Computed values

crystal & symmetry & case & theory & remark & volume [Å³ per atom] & measured \\
\hline
Si$_5$C$_4$Sn & R3m, no. 160 & under an applied pressure of 5 GPa & PBEsol & - & 13.2 & - \\
Ba3P6N8O6 & P-3 & - & PBEsol & - & 13.1 & volume = 13.03 Å³/atom (297 K, diffraction) \\
Hg2SeTe & R3m & - & Stillinger-Weber (force field) & - & 30.8 & - \\
YGe$_3$ & Cmcm, no. 63 & (001) biaxial strain, ε = -3% & PET-MAD-S 1.6 (machine-learned potential) & - & 19.8 & - \\
TaNbVN$_3$ & Pm, no. 6 & (100) biaxial strain, ε = +2.4% & r2SCAN & - & 10.5 & - \\
AlB$_5$N$_6$ & P$\bar{6}$2m, no. 189 & -3% strain applied along the [1$\bar{1}$00] axis & PET-OMat-S+D3(BJ) (machine-learned potential) & - & 9.2 & - \\
Cd3GaN & Pm-3m & - & RPBE & - & 20.5 & - \\
BaSnO2 & P4mm & - & optB88-vdW & - & 19.4 & - \\
In$_2$NP & P3m1, no. 156 & - & CHGNet 0.3.0 (machine-learned potential) & - & 20.7 & - \\
BiMgKH₆ & P3m1 & - & PBEsol & - & 14.7 & - \\
KTaS$_3$ & R3m, no. 160 & under an applied pressure of 4 GPa & PET-OMAD-S (machine-learned potential) & doubtful & 21.3 & - \\
CaBe2Ge2-type SrPt$_2$As$_2$ & - & (100) biaxial strain, ε = -2.4% & PBEsol & - & 19.3 & - \\
W$_2$MoN$_3$ & P$\bar{6}$m2, no. 187 & - & PBE & - & 10.4 & - \\
C15 ZrV$_2$ & Fd$\bar{3}$m, no. 227 & - & PBE & - & 16.6 & volume = 17.01 Å³/atom (diffraction) \\
CuPt-ordered Ga2AsSb & R3m & at 3 GPa & PBE & - & 25.6 & - \\
Ni$_2$AsSb & P$\bar{6}$m2, no. 187 & -1.5% strain applied along the [11$\bar{2}$0] axis & PBE & - & 16.4 & - \\
WMo$_4$ & Fmmm, no. 69 & (001) biaxial strain, ε = +2% & EAM (force field) & - & 16.1 & - \\
Hf2S3Se & Cm & - & PBE+D3(BJ) & - & 22.1 & - \\
β-molybdenum disilicide & - & - & PBEsol & - & 13.2 & MoSi2 (I4/mmm): volume = 13.42 Å³/atom (diffraction) \\
Au$_2$AlSn & P$\bar{6}$m2, no. 187 & -2.25% strain applied along the [0001] axis & revPBE & - & 21.7 & - \\
Zn$_2$STe & P3m1, no. 156 & - & PBEsol & - & 23.4 & - \\
Li2TaNbO6 & R3 & at 6 GPa & PBE & - & 10.4 & - \\
Mo$_5$B$_6$ & Cmmm, no. 65 & (010) biaxial strain, ε = +2% & PBEsol & - & 10.0 & - \\
Co$_2$NiSn & F$\bar{4}$3m, no. 216 & - & r2SCAN & doubtful & 13.0 & - \\
Li$_2$CdZnP$_2$ & R3m, no. 160 & -4.5% strain applied along the [1$\bar{1}$00] axis & PBE & - & 17.1 & - \\
hcp silver & P6$_3$/mmc, no. 194 & - & PBEsol & - & 16.7 & volume = 17.81 Å³/atom (diffraction) \\
zinc-blende titanium carbide & F$\bar{4}$3m, no. 216 & - & PBE & - & 13.2 & TiC (Fm-3m): volume = 10.13 Å³/atom (diffraction) \\
GaBAsSb & P3m1 & - & MACE-MPA-0 (machine-learned potential) & - & 20.2 & - \\
Ca (calcium) & Im$\bar{3}$m, no. 229 & - & PET-MAD-S 1.6 (machine-learned potential) & - & 42.8 & Ca (Fm-3m): volume = 43.93 Å³/atom (298 K, diffraction) \\
HfSnSe$_4$ & P$\bar{3}$m1, no. 164 & - & MACE-MPA-0+D3(BJ) (machine-learned potential) & - & 25.3 & - \\
rock-salt tin telluride & - & (001) biaxial strain, ε = +1% & PET-OMat-S (machine-learned potential) & - & 33.5 & unstrained SnTe (Fm-3m): volume = 31.55 Å³/atom (diffraction) \\
Y3Sc2BN6 & P3m1 & - & PBE & - & 12.1 & - \\